Computed values

When the rhombohedral intermetallic NiAl(11-20) surface (R-3m) (8.2-Å-thick slab) is calculated with PBE, the mean nearest-neighbor separation is 2.455 Å, the height difference between the highest and lowest nuclei in the film is 6.938 Å and the minimum nearest-neighbour distance is 2.367 Å.
When undoped Zr0.5Ti0.5O2 (alloy, Pbcn) is measured, the band gap is 3.65 eV (diffuse reflectance at room temperature). When F_O (site 1 of 4) in monoclinic ordered Zr0.5Ti0.5O2 (C2/m) (1 of 24 replaced) is calculated with LAK (remark: doubtful: the moment doesn't fit the electron count, so bands are partly filled on this k-mesh), the theoretical widest DOS gap near the Fermi level E_F is 3.355 eV and the theoretical HOMO-LUMO energy gap ΔE_HL is 0.000 eV.
We ran LDA on the (11-20) surface of Hg3S2Te (P3m1) (4.3 Å film) and found that its γ_surf is 0.21 J/m2.
When triclinic Cs4Mg2SbAsI2 (P1) is calculated with PET-OMAD-S (machine-learned potential), the alloy formation enthalpy from the Ima2 parent compounds Cs2MgAsI and Cs2MgSbI is -0.562 meV/atom.
When the rutile VO2(001) surface (P4_2/mnm) (5.7-Å-thick slab) is calculated with MACE-MPA-0 (machine-learned potential), the γ_surf is 1.13 J/m2.
We ran PW91 on a (001) thin film of intermetallic Nb3Au2 (approximately 8 Å thick, with Hg on the outermost Au sites) and found that its theoretical energy band gap is 0.00 eV.
When the orthorhombic Sn2SiGe3(100) surface (Imm2) (6.3-Å-thick slab passivated with hydrogen) is calculated with PBE, the ionization potential (IP) is 4.54 eV.
We ran PBEsol on a (11-20) thin film of intermetallic CoPd (thickness: approx. 8 Å) and found that its net magnetization is 1.12 μB per atom.
We ran PBEsol on L11 PtCu (R-3m) and found that its near-Fermi-level density of states (DOS, window half-width ≈ 0.4 eV) is 0.495 states/eV per atom.
When the (11-20) surface of PtCoO2 (R-3m) (4.3 Å film) is calculated with MACE-MPA-0 (machine-learned potential), the γ_surf is 1.02 J/m2.
Experimentally, bulk TiO2 (rutile, P42/mnm) has a band gap of 3.0 eV. When the (110) facet of rutile (TiO2) (6.4-Å-thick slab) is calculated with r2SCAN+rVV10, the theoretical energy band gap is 2.82 eV.
When the tetragonal intermetallic Fe2Mn(001) surface (I4/mmm) (15.9-Å-thick slab) is calculated with r2SCAN (remark: doubtful: it includes the strain energy of another functional's geometry), the γ_surf is 1.16 J/m2.
When neutral V_O (site 4 of 4) in orthorhombic ordered ZrGe0.5Si0.5O4 (Cmm2) (24-site supercell, all Δμ = 0 relative to the elemental phases) is calculated with r2SCAN (remark: doubtful: it includes the strain energy of another functional's geometry), the defect formation enthalpy ΔH_f is 5.05 eV.
We ran SevenNet-0 (machine-learned potential) on the hexagonal intermetallic ReRu3(0001) surface (P6_3/mmc) (8.7-Å-thick slab) and found that its γ_surf is 2.56 J/m2.
When triclinic aluminum indium gallium arsenide AlInGaAs3 (P1) is calculated with PBEsol, the formation energy is -0.31 eV per atom.
We ran PBE on the (001) surface of beta-FeB (Pnma) (8.0 Å film) and found that its γ_surf is 2.74 J/m2.
When F_O (next to 2 Ru and 1 W) in orthorhombic ruthenium tungsten oxide RuWO5 (Amm2) (20% F doping) is calculated with PBEsol, the unit cell dimension a is 3.708 Å, the unit-cell edge length b is 4.041 Å, the c-axis length is 12.36 Å, the avg. dopant–NN distance (3 neighbors) is 2.097 Å and the ΔV_atom/V_atom is 3.396 %.
When GeO2 (phase not stated) is measured, the formation enthalpy is -580 kJ/mol (298 K). We ran PBE on hexagonal GeO2 (P6_422) and found that its formation energy is -1.52 eV per atom.
We ran PBEsol on the orthorhombic ordered Cs0.5Rb0.5O(100) surface (Imm2) (10.5-Å-thick slab) and found that its ionization potential (IP) is 2.00 eV.
As measured, bulk CdSe (wurtzite, P63mc) has a band gap of 1.73 eV. We ran LDA on the wurtzite CdSe(10-10) surface (P6_3mc) (14.8-Å-thick slab) and found that its theoretical E_g^dir is 0.922 eV.
We ran r2SCAN on neutral V_Rh in spinel ZnRh2O4 (56-site supercell, all Δμ = 0 relative to the elemental phases) and found that its defect formation enthalpy ΔH_f is 1.98 eV.
We ran PBEsol on SnC2Si5 (Cm) and found that its volume per atom is 15.0 Å^3/atom.
When In_Sn in hexagonal intermetallic SrLiSn (P6_3/mmc) (25% In doping) is calculated with r2SCAN+rVV10, the near-Fermi-level density of states (DOS, window half-width ≈ 0.4 eV) is 0.248 states/eV per atom.
When neutral V_Zn (site 2 of 2) in trigonal ordered Cd0.5Zn0.5O (P3m1) (32 atoms/cell) is calculated with PBE, the average outward relaxation of the first-neighbor shell around the defect is 0.230 Å and the maximum displacement of a host atom from its unrelaxed position is 0.243 Å.